Simulation summary

zavaritskite (BiOF) in P4/nmm was studied in SevenNet-l3i5+D3(BJ) (machine-learned potential), where its heat of formation equals -1.92 eV per atom.
Within PW91, HfTiV2O8 in P2 (biaxial ε∥ = +1.6%, (001) plane) is found to have a calculated energy gap of 0.00 eV.
Within LDA, beta-Y2Si2O7 in C2/m is found to have a conduction-band effective mass of 0.53 m0.
KScPb2O6 in Amm2 was studied in r2SCAN, where its unit cell dimension a equals 8.438 angstrom, its unit-cell parameter b equals 5.889 angstrom, its unit-cell parameter c equals 6.151 angstrom, its crystal density equals 6.459 g/cm^3, its average distance from each atom to its closest neighbor equals 2.169 angstrom and its shortest Pb–neighbor distance in the first coordination shell equals 2.106 angstrom.
In the lab, LiTaO3 (R3c) shows a volume of 10.56 Å³/atom (diffraction). ilmenite-type LiTaO3 in R-3 was studied in LDA, where its atomic volume equals 10.6 Å^3/atom.
ZnBiAlS4 in I-4 was studied in LDA, where its heat of formation equals -0.70 eV per atom.
VCrMo2N4 in P-3m1 (biaxial ε∥ = -2.4%, (0001) plane) was studied in PBE (remark: doubtful), where its ε⊥ (normal to the (0001) plane) equals 1.241 %.
BaTi3O6 in P4/mmm was studied in r2SCAN, where its density of states N(E) averaged over approximately EF ± 0.2 eV equals 0.268 states/eV per atom, its spin polarization P close to the Fermi level equals 56.80 % and its maximum spin magnetic moment on a single atom equals 1.646 μB.
Within rev-vdW-DF2, NbMoSSe3 in P3m1 is found to have a density of states N(E) averaged over approximately EF ± 0.2 eV of 0.468 states/eV per atom.
Within PBEsol, Li2TaNbO6 in R-3 (+2% axial strain in the [1-100] direction) is found to have an atomic volume of 10.7 Å^3/atom.
Within rev-vdW-DF2, TaNbMo3 in Cm (+1% axial strain in the [010] direction) is found to have an atomic volume of 16.5 Å^3/atom.
RbYCdN2 in P222 (under biaxial strain of +2.4% in the (100) plane, other dimensions fixed) was studied in PBEsol, where its energy relative to the unstrained structure equals 7.594 meV atom⁻¹ and its average in-plane stress (tensile positive) equals 2.079 GPa.
Within LDA, Li2CuTi in P4/mmm (pressure: 16 GPa) (remark: doubtful) is found to have a total magnetic moment per atom of 0.00 μ_B/atom.
Within PBE, Al2SeS in Pmn21 is found to have a heat of formation of -0.74 eV per atom.
TiMo2ReTe8 in P-6m2 (pressure: 4 GPa) was studied in rev-vdW-DF2, where its calculated energy gap equals 0.00 eV.
A freestanding sheet of ScSbSTe2 was studied in LAK (remark: doubtful), where its electron affinity equals 4.57 eV.
LiInO2 in P4/nmm (biaxial ε∥ = -1.5%, (001) plane) was studied in PBE+D3(BJ) (remark: doubtful), where its mean clamped-ion dielectric constant equals 4.617.
HfVO4 in P-421m was studied in PBE, where its crystal density equals 7.162 g/cm^3, its average distance from each atom to its closest neighbor equals 1.955 angstrom, its unit cell dimension a equals 4.713 angstrom, its unit-cell parameter c equals 6.125 angstrom and its ⟨d⟩ from the Hf site to its 6 NNs equals 2.082 angstrom.
As measured, unstrained GaN (wurtzite, P63mc) has a band gap of 3.51 eV (2 K). wurtzite GaN in P63mc (+1% uniaxial strain along [1-100]) was studied in PBE0@PBE, where its calculated energy gap equals 3.80 eV.
HgZnTe2 in P-4m2 (biaxial ε∥ = +3%, (110) plane) was studied in TPSS, where its calculated energy gap equals 0.00 eV.
Experimentally, CuCl2 (C2/m) has a formation enthalpy of -220.1 kJ/mol (298 K). Within PET-OMat-S (machine-learned potential), CuCl2 in Fm-3m (remark: doubtful: it includes the strain energy of another functional's geometry) is found to have a heat of formation of -0.20 eV per atom.
Within SevenNet-0 (machine-learned potential), InFeO3 in Pm-3m is found to have a G_Hill of 38.36 GPa, an aggregate Young's modulus Y (VRH) of 104.3 GPa, a c11 of 158.5 GPa, a c12 of 106.7 GPa, a c44 of 49.90 GPa and a ν (Hill average) of 0.360.
In4SeS3 in P1 (biaxial ε∥ = -1.5%, (001) plane) was studied in PET-OMAD-S+D3(BJ) (machine-learned potential), where its atomic volume equals 21.6 Å^3/atom.
Within WC, anatase-type ZrO2 in I41/amd (+1.5% uniaxial strain along [001]) is found to have an energy relative to the unstrained structure of 1.259 meV atom⁻¹ and a σ (uniaxial, tension positive) of 1.920 GPa.